Simulation summary

At the r2SCAN level, MnRu8Pt2Pd [Amm2] (remark: not the ground state) shows a D(E) averaged from about 0.4 eV below to about 0.4 eV above EF of 1.021 states/eV per atom, a spin polarisation near the Fermi level of -0.48 % and a maximum local spin moment of 3.781 μ_B.
At the PBEsol level, InBi [P2_1/m] shows a D(E) averaged from about 0.4 eV below to about 0.4 eV above EF of 0.501 states/eV per atom.
According to HSEsol, YMnC2 [Cmcm] (parallel spins) has a D(E) averaged from about 0.4 eV below to about 0.4 eV above EF of 0.144 states/eV per atom, a spin polarisation near the Fermi level of -32.69 % and a maximum local spin moment of 2.239 μ_B.
According to r2SCAN, Cd2In3MnS8 [R-3m] (constrained to the Mg2In3MnS8 lattice) has a D(E) averaged from about 0.4 eV below to about 0.4 eV above EF of 0.142 states/eV per atom, a spin polarisation near the Fermi level of 99.80 % and a maximum local spin moment of 3.918 μ_B.
According to GFN1-xTB (tight binding), SnPt4S7Se3 [P3m1] (remark: doubtful: it relaxed to a cell whose proportions differ from the given one's by over 8%) has a D(E) averaged from about 0.4 eV below to about 0.4 eV above EF of 0.372 states/eV per atom.
According to PBEsol+SOC, URh2Si2 [Fmmm] has a D(E) averaged from about 0.4 eV below to about 0.4 eV above EF of 1.295 states/eV per atom, a maximum local spin moment of 1.291 μ_B and a largest orbital moment magnitude on any atom of 1.978 μ_B. In experiments on URh2Si2 (I4/mmm), the ordered moment is 1.96 μB (powder, for U, 4.2 K, neutron diffraction).
According to r2SCAN, Cr3C2 [Pnma] has a D(E) averaged from about 0.4 eV below to about 0.4 eV above EF of 0.652 states/eV per atom.
According to HSE06, Ir2Ni [Cmcm] has a D(E) averaged from about 0.4 eV below to about 0.4 eV above EF of 0.747 states/eV per atom.
According to r2SCAN, Ti5TaRu6 [Cmmm] (-1% biaxial strain in the (100) plane) has a D(E) averaged from about 0.4 eV below to about 0.4 eV above EF of 0.402 states/eV per atom, a strain energy per atom of 4.271 meV atom⁻¹ and a mean in-plane normal stress in the tension-positive convention of -4.339 GPa.
At the LDA level, Fe2Pt3Pd7 [C2/m] (+3.6% shear strain between [010] and [100]) shows a D(E) averaged from about 0.4 eV below to about 0.4 eV above EF of 1.130 states/eV per atom, a spin polarisation near the Fermi level of -23.29 % and a maximum local spin moment of 3.134 μ_B.
According to r2SCAN+SOC, BaSrZrTaO6 [P4/nmm] ([001]–[110] shear strain: +0.75%) has a D(E) averaged from about 0.4 eV below to about 0.4 eV above EF of 0.198 states/eV per atom.
According to r2SCAN, In3Sb2Te [P6_3/mmc] has a D(E) averaged from about 0.4 eV below to about 0.4 eV above EF of 0.422 states/eV per atom.